Simulation summary

formula; symmetry; case; method; remark; result; experiment
In3Ga3Al2P8; P-4, #81; Ga_In[0] center (site 2 of 2), 32-site supercell; DFT-HSE06; -; "calculated largest E_g near the Fermi energy 2.310 eV; calculated energy of the lowest unoccupied state relative to the highest occupied state 2.310 eV"; -
TaCl4; C2/m; Sb substituting for Ta, 1 in 12; HSE06+D3(BJ); -; "calculated largest E_g near the Fermi energy 1.814 eV; calculated energy of the lowest unoccupied state relative to the highest occupied state 1.814 eV"; -
Mg3Cd3Zn2O8; Amm2, #38; V_Zn[0] center, 32-site supercell; DFT-HSE06; doubtful: the run may have ended in a false, metastable or unconverged electronic or spin state; "calculated largest E_g near the Fermi energy 1.258 eV; calculated energy of the lowest unoccupied state relative to the highest occupied state 0.000 eV; largest atomic spin magnetic moment 0.227 Bohr magnetons"; -
Sr3Sc2O5Te; P4/mmm, #123; P_O center (4-fold site), 10% P doping; DFT-r2SCAN; -; "calculated largest E_g near the Fermi energy 1.449 eV; calculated energy of the lowest unoccupied state relative to the highest occupied state 0.000 eV"; -
In2Ga2Al3Sb7; P1, #1; -; r2SCAN+D3(BJ)-ATM; -; "calculated largest E_g near the Fermi energy 0.826 eV; calculated energy of the lowest unoccupied state relative to the highest occupied state 0.826 eV"; -
BaLaCuTe3; Pnma, #62; Se_Te center (site 2 of 3), 8.33% Se doping; DFT-PBEsol; -; "calculated largest E_g near the Fermi energy 0.643 eV; calculated energy of the lowest unoccupied state relative to the highest occupied state 0.643 eV"; -
Cd5ZnSTe5; P3m1, #156; V_Cd[0] center (site 4 of 5), 36-site supercell; DFT-PBEsol; doubtful: the moment doesn't fit the electron count, so bands are partly filled on this k-mesh; "calculated largest E_g near the Fermi energy 0.769 eV; calculated energy of the lowest unoccupied state relative to the highest occupied state 0.000 eV"; -
kesterite Cu2ZnGeS4; I-4; Mn substituting for Zn, 1 in 5; DFT-PBEsol; -; "calculated largest E_g near the Fermi energy 0.540 eV; calculated energy of the lowest unoccupied state relative to the highest occupied state 0.540 eV"; undoped Cu2ZnGeS4 (I-4): band gap = 2.25 eV (single crystal, spectroscopic ellipsometry at room temperature)